{"formula": "triclinic CaGe2O5", "xc": "HSE06", "computed least direct gap [eV]": 4.65}
{"formula": "ordered MgSe0.8S0.2", "sg": "Cmc21", "case": "(010) slab", "xc": "r²SCAN", "surface energy [J/m²]": 0.5}
{"formula": "Co7Si16Sb", "sg": "Fm-3m", "xc": "r²SCAN", "shear modulus [GPa]": 66, "Young's modulus [GPa]": 174}
{"formula": "Bi2GeTe4", "sg": "R3m", "xc": "HSE06", "computed band gap [eV]": 0.6, "experimental value": "Bi2GeTe4 (R-3m): band gap = 0.2 eV"}
{"formula": "Hf2TiN3", "sg": "I4/mmm", "case": "interstitial B", "xc": "r²SCAN", "volume that one added B atom takes up [Å³]": 11.8, "change of the cell's net moment with one B atom added [μB]": 0.00}
{"formula": "Sc2Se2S", "sg": "Fddd", "case": "no spin", "xc": "r2SCAN+rVV10", "volume [Å³ per atom]": 23}
{"formula": "ReAlGe", "sg": "I4mm", "xc": "r2SCAN+rVV10", "volume [Å³ per atom]": 14}
{"formula": "holmium oxytelluride", "sg": "I4/mmm", "case": "(001) slab", "xc": "r2SCAN+rVV10", "remark": "4f levels left out", "semilocal electron affinity [eV]": 4.86, "semilocal ionisation energy [eV]": 6.24}
{"formula": "Y5Si3", "sg": "P63/mcm", "case": "F interstitial", "xc": "r²SCAN", "binding energy of one added F atom [eV]": 5.63, "volume that one added F atom takes up [Å³]": -4.4, "change of the cell's net moment with one F atom added [μB]": 0.00}
{"formula": "Hf4N5", "sg": "I4/m", "case": "(130) surface", "xc": "LDA", "work function [eV]": 3.2}
{"formula": "indium monotelluride", "sg": "I4/mmm", "xc": "r2SCAN+rVV10", "density [g/cm³]": 6.81, "energy above competing phases [meV/atom]": 61, "cohesive energy [eV/atom]": 2.95, "states at Fermi level [per eV per atom]": 0.26, "experimental value": "InTe (I4/mcm): density = 6.29 g/cm³ (298 K)"}
{"formula": "Ta2Fe3Ge", "sg": "P63/mmc", "xc": "r2SCAN+rVV10", "formation energy [eV per atom]": -0.3}
{"formula": "TlSb15Br48", "sg": "Cm", "case": "(210) surface", "xc": "r2SCAN+rVV10", "surface energy [J/m²]": 0.2}
{"formula": "SrAg8Al4", "sg": "I4/mmm", "xc": "r2SCAN+rVV10", "volume [Å³ per atom]": 18}
{"formula": "Ba2In5As5", "sg": "Pnma", "xc": "r2SCAN+rVV10", "bulk modulus [GPa]": 47}
{"formula": "Ti3Co4Cu", "sg": "R-3m", "xc": "r²SCAN", "formation energy [eV per atom]": -0.3}
{"formula": "Ag2HgSiTe3S", "sg": "Cm", "case": "(11-1) slab", "xc": "r2SCAN+rVV10", "surface energy [J/m²]": 0.4}
{"formula": "GeAs4S8", "sg": "F-43m", "xc": "the study of doping limits (r2SCAN+rVV10, against HSE06's band edges)", "n-type doping limit below the conduction-band bottom [eV]": 0.48, "p-type doping limit above the valence-band top [eV]": 0.31}
{"formula": "BaAu2Bi4", "sg": "P42/mnm", "case": "(210) slab", "xc": "r2SCAN+rVV10", "surface energy [J/m²]": 0.6}
{"formula": "Cu2MgIn2S5", "sg": "C2221", "case": "(011) slab", "xc": "r2SCAN+rVV10", "surface energy [J/m²]": 0.7}
{"formula": "AgZnInTe3", "sg": "C222", "xc": "r2SCAN+rVV10", "bulk modulus [GPa]": 47}
{"formula": "CsRu2As2", "sg": "I4/mmm", "case": "(001) slab", "xc": "r²SCAN", "surface energy [J/m²]": 0.3}
{"formula": "BaPd3Ga2", "sg": "P6/mmm", "xc": "r²SCAN", "bulk modulus [GPa]": 102}
{"formula": "Sr24Hf5SbO36", "sg": "P-3", "xc": "r2SCAN0", "density [g/cm³]": 5.99, "energy above competing phases [meV/atom]": 91}